Calculated properties

Formula; Symmetry; System; Functional; Remark; Result; experimental value
MnTiSb2; P-3m1; spins 120° spiral; DFT (r2SCAN); -; "density of states within about 0.4 eV of the Fermi level 0.541 states/eV per atom; largest spin moment on one atom 3.910 μB"; -
Co3Ge2S2; R-3m; +2.25% shear strain between [0001] and [1-100]; DFT (r2SCAN); -; "density of states within about 0.2 eV of the Fermi level 0.305 states/eV per atom; spin polarisation near the Fermi level 89.87 %; largest spin moment on one atom 0.433 μB"; -
Mg2Mo4NiRh5; I4/mmm; +2% biaxial strain in the (001) plane; PET-OMat-S (machine-learned potential); -; "energy relative to the unstrained cell 9.278 meV/atom; mean in-plane stress, positive in tension 4.934 GPa"; -
TaNb2WC4; R3m; R3m order with 10% unlike pairs; DFT (r2SCAN); doubtful; energy relative to the R3m order with 20% unlike pairs 10.70 meV/atom; -
Pb2NbO4; I4/mmm; -; DFT (PBEsol); -; formation energy -1.73 eV/atom; -
FePtPdNi; Pmm2; -; MACE-MPA-0 (machine-learned potential); -; "shear modulus (Hill average) 87.22 GPa; Young's modulus (Hill average) 228.7 GPa; Poisson's ratio (Hill average) 0.311; longitudinal speed of sound in a polycrystal 5.032 km/s; transverse speed of sound in a polycrystal 2.635 km/s; elastic Debye temperature 366.3 K"; -
BeHgGeSe4; I-4; -; DFT (PBEsol); -; mean electron effective mass 0.11 m_e; -
C3H6S; P2_1/c; -; rVV10; doubtful; hole mass (harmonic mean over directions) 3.787 m_e; -
C5H3I2N; Fmm2; +0.75% uniaxial strain along [100]; PET-OMat-S+D3(BJ) (machine-learned potential); -; volume 15.9 Å³/atom; unstrained C5H3I2N (Fmm2): volume = 16.30 Å³/atom (148 K, diffraction)
Cu3Sn; P6_3/mmc; -; DFT (r2SCAN); -; "reflectance at 589 nm 60.70 %; refractive index at 589 nm 2.971; extinction coefficient at 589 nm 3.804; refractive index at 193 nm 1.274; extinction coefficient at 193 nm 2.067"; -
Ti2FeIrCo2Al2; P-4m2; -; DFT (r2SCAN); doubtful; bulk modulus 177 GPa; -
tetragonal CHN; -; at 1 GPa; HSE06+D3; -; theoretical band gap 8.14 eV; -
Cd3MnS3Se; P4/mmm; -; DFT (PBEsol); not the ground state; "reflectance at 589 nm 32.26 %; refractive index at 589 nm 3.553; refractive index at 193 nm 1.388; extinction coefficient at 193 nm 1.889"; -
Mn2GeCl6; C2/m; spins up-up-down-down; hybrid DFT (HSE06); -; net magnetic moment 0.00 μB/atom; -
Sr2ZrHfO6; P2_1/c; -; SevenNet-0 (machine-learned potential); -; lowest optical phonon at the zone centre (negative if imaginary) 84.48 cm⁻¹; -
Co6Fe3Al2In; Immm; -1.5% uniaxial strain along [100]; DFT (r2SCAN); -; theoretical band gap 0.00 eV; -
Cs2AuH5; I4mm; -3% biaxial strain in the (001) plane; MS2; -; theoretical band gap 1.55 eV; -
SbAl4PAs4; Imm2; at 8 GPa; DFT (r2SCAN); -; density of states within about 0.2 eV of the Fermi level 0.283 states/eV per atom; -
TiCo2IrSi5; P3m1; -; DFT (r2SCAN); -; formation energy -0.52 eV/atom; -
HfZr2TiN4; C2; -; HSEsol; -; density of states within about 0.4 eV of the Fermi level 0.294 states/eV per atom; -
Sr2Rh2GeSi; P4mm; -1% biaxial strain in the (001) plane; vdW-DF3-opt1; doubtful; energy relative to the unstrained cell 1.778 meV/atom; -
CaPdInGe; R3m; -; PET-MAD-S 1.6 (machine-learned potential); -; "elastic constant C44 18.80 GPa; Poisson's ratio (Hill average) 0.364; longitudinal speed of sound in a polycrystal 3.645 km/s; transverse speed of sound in a polycrystal 1.686 km/s; elastic Debye temperature 199.2 K"; -
Cs3RhF6; C2/m; -1% uniaxial strain along [010]; DFT (r2SCAN); doubtful; mean electron effective mass 2.38 m_e; -
Ag2BiPO6; C2/m; -; M06-SX; -; theoretical band gap 2.12 eV; -
TlAgMnSnI6; R3; -; hybrid DFT (HSE06); -; net magnetic moment 0.50 μB/atom; -
Sr2ErPt4Si3; P-4m2; -2% biaxial strain in the (001) plane; MACE-MPA-0 (machine-learned potential); -; "energy relative to the unstrained cell 4.734 meV/atom; mean in-plane stress, positive in tension -1.879 GPa"; -
Zr3O; P6_322; -0.5% biaxial strain in the (0001) plane; TASK; -; theoretical band gap 0.00 eV; -
TaSi2; C2/m; -; DFT (PBEsol); -; volume 15.9 Å³/atom; TaSi2 (P6422): volume = 14.47 Å³/atom (diffraction)
NpPt2Ge2; I4/mmm; -; BEEF-vdW; not the ground state; volume 19.3 Å³/atom; -
Mg5FeNi2O8; P4/mmm; -; DFT (r2SCAN); not the ground state; net magnetic moment 0.50 μB/atom; -
Mg2Cd2TeSe3; Fmm2; -; DFT (r2SCAN); -; volume 29.1 Å³/atom; -
Fe2Sb3; R-3c; +1.5% biaxial strain in the (0001) plane; DFT (PBEsol); -; net magnetic moment 0.19 μB/atom; -